DFT results

Task: estimate the DFT (LDA) result for Ag2ZnSnTe4 (I-4, tetragonal) ((001) biaxial strain, ε = +1.5%).
Answer: V/N 30.9 Å³/atom

Q: What does SevenNet-0 (machine-learned potential) give for CoPt8 (I4/mmm, tetragonal) (+1.5% biaxial strain in (001), no Poisson relaxation) (remark: without LO-TO splitting)?
A: The top zone-centre optical mode is 127 cm^-1.

Task: estimate the DFT-HSE06 result for CaLa2Ru (P4/mmm, tetragonal).
Answer: calculated band-gap energy 0.00 eV

Task: estimate the DFT-PBEsol result for Y4Ru3Pd (P4/mmm, tetragonal).
Answer: incompressibility 120 GPa

Task: estimate the DD-r²SCANH result for ScS2 (C2/m, monoclinic).
Answer: calculated band-gap energy 2.48 eV

Q: What does GAM give for 2H delafossite AgAlO2 ((11-20) biaxial strain, ε = +1.5%)?
A: The static relative permittivity is 11.5.

Task: estimate the AK13 result for Sr2MgAs2 (Cmc2_1, orthorhombic).
Answer: mean electronic dielectric constant ε∞ 6.428 and long-wavelength index of refraction (isotropic average) 2.535

Q: What does MS-B86bl give for La3ScS4 (Cmmm, orthorhombic) (with the lattice vectors of La3YS4)?
A: The N(E) within ~0.2 eV of EF is 0.558 states/eV per atom.

Q: What does DFT-r2SCAN give for La2SeSCl2 (Pmn2_1, orthorhombic)?
A: The static relative permittivity is 20.2.

Q: What does DFT-r2SCAN give for Hf3TaPt8 (Immm, orthorhombic) (remark: doubtful: the cell and its end members may not have kept one structure)?
A: The enthalpy of mixing ΔH_mix from the I4/mmm end members HfPt2 and TaPt2 is -11.30 meV atom⁻¹.

Task: estimate the DFT-HSE06 result for B7NP6 (I-4m2, tetragonal) (uniaxial [001] strain of -3.6%, laterally clamped).
Answer: calculated lowest direct band-gap energy E_dir 1.121 eV, strain energy 17.78 meV atom⁻¹ and applied uniaxial stress (σ > 0 for tension) -14.82 GPa

Task: estimate the DD-RSH-CAM result for Hf3GeO8 (I-42m, tetragonal).
Answer: calculated lowest direct band-gap energy E_dir 7.752 eV

Task: estimate the DFT-PBEsol result for CuInAl4O8 (F-43m, cubic).
Answer: V/N 9.9 Å³/atom

Q: What does DFT-r2SCAN give for ScZnCoGa (F-43m, cubic)?
A: The V/N is 14.3 Å³/atom.

Q: What does DFT-r2SCAN give for PdP2 (C2/c, monoclinic) (with the lattice vectors of PdAs2)?
A: The mean NN distance is 2.350 Å and the mean bond length between the P site and its 4 nearest neighbours is 2.408 Å.

Task: estimate the MACE-MPA-0 (machine-learned potential) result for TiPtRhZn (I-4m2, tetragonal).
Answer: incompressibility 195 GPa

Q: What does DFT-r2SCAN give for MnTiNbAu (P4mm, tetragonal) (remark: without LO-TO splitting)?
A: The top zone-centre optical mode is 255 cm^-1.

Task: estimate the GAM result for H4SnNBr3 (R3, rhombohedral) (remark: without LO-TO splitting).
Answer: top zone-centre optical mode 3480 cm^-1

Q: What does DFT-r2SCAN give for In4P3As (R3m, rhombohedral)?
A: The enthalpy of formation is -0.38 eV atom⁻¹.

Q: What does TASK give for Y4SeS3Te2 (C2, monoclinic)?
A: The calculated band-gap energy is 2.86 eV.

As measured, unstrained Ag2PbO2 (C2/c) has a volume of 17.30 Å³/atom (diffraction).
Q: What does DFT-r2SCAN give for Ag2PbO2 (C2/c, monoclinic) ((010) biaxial strain, ε = +2.4%)?
A: The V/N is 17.9 Å³/atom.

Task: estimate the DFT-PBEsol result for TiRuAl2 (P-6m2, hexagonal).
Answer: N(E) within ~0.2 eV of EF 0.620 states/eV per atom, avg. Fermi velocity vF 3.271 10⁵ m/s, Voigt–Reuss–Hill shear modulus 85.98 GPa, isotropic Young's modulus in the Voigt–Reuss–Hill (VRH) scheme 215.9 GPa, second-order elastic constant C11 231.6 GPa and second-order elastic constant C12 97.39 GPa

Q: What does DFT-PBEsol give for In3Ga3As2Bi4 (Pmm2, orthorhombic)?
A: The enthalpy of formation is 0.00 eV atom⁻¹.

Q: What does optB86b-vdW give for Ag3Mg2BiO6 (C2/m, monoclinic)?
A: The enthalpy of formation is -1.43 eV atom⁻¹.

As measured, unstrained Lu2Ti2O7 (Fd-3m) has a density of 7290 kg/m³.
Q: What does DFT-r2SCAN give for pyrochlore Lu2Ti2O7 (Fd-3m) (-0.5% uniaxial strain along [001])?
A: The ρ is 7.428 g/cm³, the mean NN distance is 2.006 Å, the shortest Ti–neighbor distance in the first coordination shell is 1.947 Å, the longest Ti–neighbour distance in the first coordination sphere is 1.949 Å and the avg. transverse strain εT is 0.125 %.

Measurements on Ni3Ga (Pm-3m) find a saturation moment per atom of 0.029 μB (doped with 0.1 at.% Fe; printed per Fe atom, magnetization).
Task: estimate the DFT (LDA) result for Ni3Ga (Pm-3m, cubic).
Answer: magnetization M 0.15 μ_B/atom

Q: What does MACE-MPA-0 (machine-learned potential) give for GaAlP2 (I-42d) (+3% biaxial strain in the (001) plane, other dimensions held)?
A: The strain energy is 21.53 meV atom⁻¹ and the half-trace of the in-plane stress tensor (compression negative) is 5.243 GPa.

Q: What does vdW-DF-cx give for CaMgSe2 (P4/mmm, tetragonal)?
A: The V/N is 23.6 Å³/atom.

Q: What does optB88-vdW give for Cs4InF5 (I4, tetragonal)?
A: The harmonic average of the effective mass of holes over crystal directions is 2.517 m_e.

Task: estimate the DFT-HSE06 result for WPtAg (P4/nmm, tetragonal).
Answer: V/N 16.0 Å³/atom

Task: estimate the PET-OMAD-S (machine-learned potential) result for GeHfO3 (P2_1/m, monoclinic).
Answer: V/N 13.2 Å³/atom

Task: estimate the M11-L result for MgZn2S2Se (P3m1, trigonal).
Answer: calculated band-gap energy 1.98 eV